Simulation summary

When ordered SrS<sub>0.5</sub>Se<sub>0.5</sub> (space group P4/mmm) is calculated with HSE, the theoretical smallest direct gap is 3.264 eV.

When molybdenum phosphide (space group P-6m2) ((11-20) in-plane biaxial strain of -3%) is calculated with PET-OMat-S (machine-learned potential) (remark: without LO-TO splitting), the highest zone-center phonon is 423 cm⁻¹. Measurements on unstrained MoP (P-6m2) find a highest zone-centre phonon of 409 cm⁻¹ (single crystal, Raman at room temperature).

We ran GGA-PBEsol on ZrTiCSe (space group R3m) and found that its theoretical band gap is 0.00 eV.

When FeTaTeSe<sub>2</sub> (space group Pm) is calculated with DFT-LDA (remark: not the ground state; doubtful: it includes the strain energy of another functional's geometry), the energy of mixing from FeTaTe3 and FeTaSe3 in the P21/m structure is 27.07 meV/atom.

We ran r²SCAN on the tantalum tungsten silicide Ta<sub>2</sub>WSi<sub>6</sub> (space group C222) and found that its density is 9.382 g/cm³, its mean distance to the nearest neighbour is 2.547 Å, its lattice constant a is 4.708 Å, its lattice constant b is 8.239 Å, its lattice constant c is 6.518 Å and its mean distance from the Ta site to its 10 nearest neighbours is 2.676 Å.

When Cd3MgSe3Te (space group P3m1) is calculated with r2SCAN-L, the volume is 30.1 Å³ per atom.

When Cd<sub>2</sub>Sn<sub>2</sub>AsSb<sub>3</sub> (space group C2) is calculated with GAM, the formation energy is -0.04 eV per atom.

When In<sub>2</sub>Ga<sub>2</sub>AlAs<sub>2</sub>P<sub>3</sub> (space group Cm) is calculated with GGA-PBEsol (remark: doubtful), the mean electronic relative permittivity is 11.44 and the long-wavelength refractive index (mean over directions) is 3.383.

When AlPOTe<sub>3</sub> (space group P1) is calculated with mBEEF, the volume is 31.1 Å³ per atom.

When YTl2InCl6 (space group R3) is calculated with rev-vdW-DF2 (remark: doubtful: it relaxed to a cell whose proportions differ from the given one's by over 8%), the volume is 31.8 Å³ per atom.

We ran r²SCAN on Au<sub>4</sub>Cu<sub>3</sub> intermetallic (space group I4/mmm) and found that its density of states within about 0.2 eV of the Fermi level is 0.280 states/eV per atom.

When CdGaSbTe (space group R3m) ((0001) in-plane biaxial strain of +2.25%) is calculated with r²SCAN, the lattice constant a is 4.545 Å, the lattice constant c is 22.05 Å, the density is 5.449 g/cm³, the mean distance to the nearest neighbour is 2.725 Å, the shortest distance from Te to its first shell of neighbours is 2.682 Å and the longest distance from Te to its first shell of neighbours is 2.843 Å.

We ran HSE on the hafnium lead oxide HfPb<sub>3</sub>O<sub>8</sub> (space group Immm) (remark: doubtful: the cell and its end members may not have kept one structure) and found that its energy of mixing from PbO2 and HfO2 in the P42/mnm structure is 18.61 meV/atom.

When Ag2ZnTiS3Te (space group Cm, no. 8) is calculated with GGA-PBEsol (remark: doubtful: the gap is so narrow that the bands may be inverted), the electron effective mass is 1.26 electron masses.

We ran HSE on the cadmium mercury zinc selenide Cd<sub>2</sub>Hg<sub>2</sub>ZnSe<sub>5</sub> (space group Cm) (at the lattice parameters of Cd<sub>2</sub>Hg<sub>2</sub>ZnS<sub>5</sub>) and found that its theoretical band gap is 1.14 eV.

When the lithium scandium platinum silicide LiScPtSi (space group F-43m) is calculated with SevenNet-l3i5 (machine-learned potential) (remark: without LO-TO splitting), the highest zone-center phonon is 295 cm⁻¹.

When the strontium manganese antimonide SrMn<sub>2</sub>Sb<sub>2</sub> (space group P-3m1) is calculated with PBEsol+DMFT (remark: not the ground state), the theoretical band gap is 0.00 eV.

We ran HSE on the scandium hafnium nitride ScHf<sub>3</sub>N<sub>4</sub> (space group Cmmm) and found that its theoretical band gap is 0.00 eV.

We ran LAK on TiRuZnSn intermetallic (space group I-4m2) and found that its formation energy is -0.23 eV per atom.

When L12 MnNi3 (space group Pm-3m) (-2% uniaxial strain along [110]) is calculated with HSE12s, the theoretical band gap is 0.00 eV. Experiment gives unstrained MnNi3 (ordered fcc, Pm-3m) a band gap of 0 eV (metallic, no gap).

We ran r²SCAN on YTi2N3 (space group I4/mmm) and found that its formation energy is -1.74 eV per atom.

We ran DSH+SOC on Zr<sub>3</sub>SeS<sub>5</sub> (space group R3) and found that its theoretical band gap is 1.68 eV.

We ran MACE-MPA-0 (machine-learned potential) on Ta<sub>2</sub>Si<sub>3</sub>C<sub>4</sub>Ge (space group I-4m2) and found that its lowest optical phonon at the zone centre (negative if imaginary) is 43.82 cm⁻¹.

When In<sub>3</sub>AlNAs<sub>3</sub> (space group Pmm2) (at a pressure of 2 GPa) is calculated with GGA-PBEsol, the volume is 22.0 Å³ per atom.